HSE06 run on rock-salt BaTe (Fm-3m), +3.6% uniaxial strain along [001], other dimensions held finished: computed E_gap = 2.03 eV
PBE run on MnVC2 (P-6m2), -2% uniaxial strain along [0001] finished: computed E_gap = 0.00 eV
LDA (VWN) run on L12 PdCu3 (No. 221), -1% (111) biaxial strain finished: computed E_gap = 0.00 eV; vs expt.: unstrained PdCu3 (Fm-3m): band gap = 0 eV (a metal, no gap)
HSE06@PBE run on Cd4HgTe5 (No. 156) finished: computed E_gap = 0.89 eV; vs expt.: Cd4HgTe5 (alloy, F-43m): band gap = 1.05 eV (300 K, optical transmission)